Calculated properties

When TiO2 (anatase, I41/amd) is measured, the smallest direct gap is 3.5 eV.
Q: What does DFT-HSE06 give for titanium dioxide(B)?
A: The computed least direct gap is 4.55 eV.

In experiments on V2O5 (Pmmn), the smallest direct gap is 2.3 eV (powder, diffuse reflectance).
Task: estimate the r²SCAN+rVV10 result for V2O5 (vanadium pentoxide) (P321, no. 150).
Answer: computed least direct gap 2.30 eV

Q: What does r²SCAN+rVV10 give for KHCl2 (R-3m)?
A: The computed least direct gap is 6.06 eV.

Q: What does DFT-HSE06 give for BiSF (P4/nmm, no. 129)?
A: The computed least direct gap is 2.25 eV.

As measured, GaSe (P-6m2) has a smallest direct gap of 2.13 eV (ε, single crystal, 4.2 K, magneto-optical absorption).
Task: estimate the DFT-HSE06 result for ε-gallium selenide.
Answer: computed least direct gap 1.85 eV

Q: What does DFT-HSE06 give for K2SiSb2 (Ibam, no. 72)?
A: The computed least direct gap is 1.13 eV.

Task: estimate the DFT-HSE06 result for Ag2PtBr6 (silver platinum bromide) (P-3, no. 147).
Answer: computed least direct gap 2.13 eV

Q: What does DFT-HSE06 give for InHSeS (Cmc21)?
A: The computed least direct gap is 2.23 eV.

Task: estimate the HSE06+D3 result for Cd5Zr2S4Cl10 (P2, no. 3).
Answer: computed least direct gap 2.72 eV, density 3.74 g/cm³ and energy above competing phases 20 meV/atom

Task: estimate the DFT-HSE06 result for BaTi(AsO4)2 (C2/m, no. 12).
Answer: computed least direct gap 4.37 eV

When Sr3Al2O6 (Pa-3) is measured, the band gap is 6.3 eV.
Task: estimate the DFT-HSE06 result for Sr3Al2O6 (tristrontium aluminate) (I4/mmm, no. 139).
Answer: computed least direct gap 3.86 eV

Q: What does DFT-HSE06 give for IrBr3 (R-3)?
A: The computed least direct gap is 2.98 eV and the computed band gap with spin-orbit coupling is 2.80 eV.

Q: What does DFT-HSE06 give for LiLaTi2O6 (lithium lanthanum titanium oxide) (R3, no. 146)?
A: The computed least direct gap is 4.34 eV.

Q: What does DFT-HSE06 give for BaLa2SiN4 (I-42d)?
A: The computed least direct gap is 2.29 eV.

Q: What does DFT-r2SCAN give for Ho2CF2 (P-3m1) (remark: 4f levels left out)?
A: The computed least direct gap is 1.58 eV.

Q: What does DFT-HSE06 give for LiSm3SiS7 (P63, no. 173) (remark: 4f levels left out)?
A: The computed least direct gap is 2.93 eV.

Q: What does DFT-HSE06 give for the Hf-Pt-Sn compound HfPtSn (F-43m, no. 216)?
A: The computed least direct gap is 2.47 eV.

Q: What does DFT-HSE06 give for PbBiScSe4 (lead bismuth scandium selenide) (P2/m, no. 10)?
A: The computed least direct gap is 1.16 eV.

Q: What does DFT-HSE06 give for half-Heusler ScNiBi?
A: The computed least direct gap is 1.33 eV.

Task: estimate the BEEF-vdW result for BaAgP (barium silver phosphide) (P63/mmc, no. 194).
Answer: computed least direct gap 0.39 eV

Q: What does DFT-HSE06 give for NaICl4 (sodium tetrachloroiodate) (P4/mcc, no. 124)?
A: The computed least direct gap is 2.74 eV.

When Li4WO5 (P-1) is measured, the band gap is 4.12 eV (powder, UV-Vis diffuse reflectance).
Task: estimate the r²SCAN+U result for Li4WO5 (lithium tungsten oxide) (Cc, no. 9).
Answer: computed least direct gap 3.39 eV

Q: What does DFT-HSE06 give for Ba6WO6(O2)3 (R-3, no. 148)?
A: The computed least direct gap is 4.06 eV.

Q: What does r²SCAN+rVV10 give for BaSnP2S6 (Pc)?
A: The computed least direct gap is 2.61 eV.

Task: estimate the DFT-HSE06 result for PbSb2O4 (C2/m, no. 12).
Answer: computed least direct gap 3.37 eV

Q: What does DFT-HSE06 give for LaZnSbO (P4/nmm, no. 129)?
A: The computed least direct gap is 0.58 eV.

Experiment gives BiSeI (Pnma) a smallest direct gap of 1.39 eV (film, room-temperature photoluminescence peak).
Q: What does DFT-HSE06 give for BiSeI (bismuth selenoiodide) (Pmmn, no. 59)?
A: The computed least direct gap is 1.32 eV.

Experiment gives GeSe (Pnma) a smallest direct gap of 1.15 eV (single crystal, room-temperature absorption).
Task: estimate the DFT-HSE06 result for α-germanium selenide (Pnma, no. 62).
Answer: computed least direct gap 1.38 eV

Task: estimate the DFT-HSE06 result for Li4ScTeBr5 (C2/m, no. 12).
Answer: computed least direct gap 2.85 eV and density 3.65 g/cm³

Q: What does DFT-HSE06 give for Sr2CoSeO6 (Fm-3m, no. 225)?
A: The computed least direct gap is 2.51 eV.

Q: What does DFT-r2SCAN give for KTaOF4 (Immm, no. 71)?
A: The computed least direct gap is 4.98 eV.

Q: What does DFT-HSE06 give for KBeBr2Cl (C2/m)?
A: The computed least direct gap is 5.85 eV.